DFT results

LaLuSi2O7 in C2 was studied in PBEsol (remark: doubtful), where its hole mass (harmonic mean over directions) equals 1.951 m_e. Sn2C3Si3 in Cm (+1.5% uniaxial deformation along [001]) was studied in r2SCAN, where its longest distance from C to its first shell of neighbours equals 2.250 Å and its mean transverse strain equals -0.382 %. Within PBE, Hf2Cd in I4/mmm is found to have a lattice constant a of 3.099 Å, a lattice constant c of 13.74 Å, a density of 11.81 g/cm³ and a mean distance to the nearest neighbour of 3.077 Å. Experiment gives Hf2Cd (I4/mmm) a = 3.27, c = 11.88 Å (MoSi2 type). Within CHGNet 0.3.0 (machine-learned potential), HfTiSi2 in Pmc21 is found to have a volume of 16 Å³/atom. In3Ga2As5 in I-4m2 (-0.5% biaxial strain in the (100) plane) was studied in PBE, where its energy relative to the unstrained cell equals 0.492 meV/atom and its mean in-plane stress, positive in tension equals -0.544 GPa. Within AM05, zeta phase FeZn13 (ε_biax = +0.5% in the (001) plane) is found to have a volume of 13 Å³/atom. Measurements on unstrained FeZn13 (C2/m) find a volume of 14.66 Å³/atom (293 K, diffraction). YAlO3 in Imma (ε_biax = +1% in the (001) plane) was studied in GLLB-SC (remark: doubtful), where its hole mass (harmonic mean over directions) equals 1.201 m_e. Within PBEsol, MnN in Fm-3m is found to have a net moment of 1.4 μB/atom. Ta3NbC4 in C2/m (+0.5% uniaxial deformation along [001]) was studied in PBE, where its volume equals 11 Å³/atom. Zr3N2O3 in Cmc21 (ε_biax = +1% in the (100) plane) was studied in MACE-MPA-0 (machine-learned potential), where its volume equals 15 Å³/atom. A sheet of GeSb2Se4 was studied in PBE (remark: doubtful), where its ionization energy equals 5.7 eV. HgZnSe2 in P63mc was studied in r2SCAN, where its energy of formation equals -0.5 eV/atom.